Computed values

Crystal & Symmetry & System & Method & Remark & Result & experiment \\
\hline
Ba$_2$PtNiO$_6$ & Fm-3m & - & SCAN & - & density of states within about 0.2 eV of the Fermi level 0.411 states/eV per atom; spin polarisation near the Fermi level -98.69 %; largest spin moment on one atom 1.739 μB & - \\
RuIrCo$_4$ & C2/m & - & SevenNet-l3i5 (machine-learned potential) & - & volume 12.8 Å³/atom & - \\
TiCo$_4$Pt$_3$ & I4/mmm & under 9 GPa pressure & LAK & doubtful & magnetic moment 0.90 μB/atom & - \\
KBa2BiO5 & Immm & - & SG4 & - & shear modulus (Hill average) 26.07 GPa; Young's modulus (Hill average) 69.95 GPa; Poisson's ratio (Hill average) 0.342; longitudinal speed of sound in a polycrystal 4.260 km/s; transverse speed of sound in a polycrystal 2.089 km/s & - \\
SO$_2$ (sulfur(IV) oxide) & Aea2 & under 2 GPa pressure & r²SCAN+D3(BJ) & - & volume 15.0 Å³/atom & SO2 (Aea2) at ambient pressure: volume 18.45 Å³/atom (143 K, diffraction) \\
Te$_2$PtS$_6$ & C2/m & +0.75% [010] uniaxial strain & optPBE-vdW & - & volume 24.7 Å³/atom & - \\
Ti$_2$Co$_3$Ir & R-3m & - & r2SCAN & - & density of states within about 0.2 eV of the Fermi level 1.323 states/eV per atom & - \\
Hf$_4$InGa & C2/m & - & TM & doubtful: it includes the strain energy of another functional's geometry & formation energy -0.29 eV/atom & - \\
ScAg$_2$O$_4$ & I4$_1$/a & - & mBEEF & doubtful: the average over energy may be far from the value at the Fermi level itself, and can even change the other way & density of states within about 0.4 eV of the Fermi level 0.513 states/eV per atom & - \\
NiSn & C2/m & - & PBEsol & - & volume 16.2 Å³/atom & NiSn (P63/mmc): volume 18.18 Å³/atom (diffraction) \\
Cr$_2$N (chromium heminitride) & P4$_2$/mnm & - & PBEsol & - & density of states within about 0.2 eV of the Fermi level 1.192 states/eV per atom; energy relative to the P-31m structure 73.93 meV/atom & - \\
CrSn2O6 & P42/mnm & - & WC & - & density of states within about 0.4 eV of the Fermi level 0.249 states/eV per atom; spin polarisation near the Fermi level 99.97 %; largest spin moment on one atom 1.920 μB & - \\
PtPd$_4$Ag$_3$Au & Imm2 & - & EAM (force field) & - & volume 15.6 Å³/atom & - \\
ZnGa2GeO6 & R3 & - & LDA & - & electron effective mass 0.24 m_e & - \\
Ta$_2$O$_5$ (tantalum(V) oxide) & C2/m & under 6 GPa pressure & TM & - & median energy of the optical transitions 6.731 eV & - \\
Sr$_2$CoPO$_6$ & Fm-3m & - & vdW-DF2 & - & volume 11.6 Å³/atom & - \\
naphthalene (C$_{10}$H$_8$) & - & under 1 GPa pressure & r²SCAN+D3(BJ) & - & volume 8.5 Å³/atom & C10H8 (P21/c) at ambient pressure: volume 9.51 Å³/atom (293 K, diffraction) \\
Ag$_3$AlGa$_2$S$_6$ & P31c & - & r2SCAN & - & lattice constant a 6.149 Å; lattice constant c 13.68 Å; density 5.059 g/cm³; mean distance to the nearest neighbour 2.419 Å; shortest distance from Ag to its first shell of neighbours 2.422 Å; longest distance from Ag to its first shell of neighbours 2.727 Å & - \\
Zn3STe2 & C222 & -1.5% biaxial strain in the (001) plane & MACE-MPA-0 (machine-learned potential) & - & volume 23.3 Å³/atom & - \\
La$_4$PdAuSn$_8$ & Cm & - & r2SCAN & - & formation energy -0.77 eV/atom & - \\
hexagonal magnesium boronitride & - & - & WC & doubtful: it includes the strain energy of another functional's geometry & formation energy -0.91 eV/atom & - \\
SiSn & I-4 & +1.6% biaxial strain parallel to (001) & GW (G0W0@HSE06) & - & theoretical smallest direct gap 1.365 eV & - \\
LiGaS$_2$ (lithium gallium disulfide) & Pmn2$_1$ & - & PET-OMat-S (machine-learned potential) & - & volume 20.8 Å³/atom & LiGaS2 (Pna21): volume 19.90 Å³/atom (diffraction) \\
Mn$_3$Al$_3$SiGe$_2$ & Amm2 & - & r2SCAN & - & formation energy -0.13 eV/atom & - \\
Cs2LiCrH6 & P-3m1 & spins alternating (10-10) planes & HSE06 & - & magnetic moment 0.00 μB/atom & - \\
Al$_5$Te$_6$ & C2/m & - & r2SCAN & - & elastic Debye temperature 274.9 K & - \\
Ga$_3$Al$_5$N$_8$ & P1 & P1 ordering, 50% unlike pairs & PBEsol & - & volume 10.8 Å³/atom & - \\
Ir$_2$AgZn$_5$ & I4/mmm & +1% [100] uniaxial strain & PBEsol & - & theoretical band gap 0.00 eV & - \\
Pt2AgCu2In & P3m1 & - & PBEsol & - & volume 15.1 Å³/atom & - \\
Hf8Ru3Au & P4/mmm & - & PBEsol & doubtful & elastic constant C12 90.82 GPa & - \\
Pd5GaP & P4/mmm & - & optB88-vdW & - & volume 15.2 Å³/atom & - \\
Hf$_6$CoSe$_2$ & P-62m & - & MACE-MPA-0 (machine-learned potential) & - & formation energy -0.60 eV/atom & - \\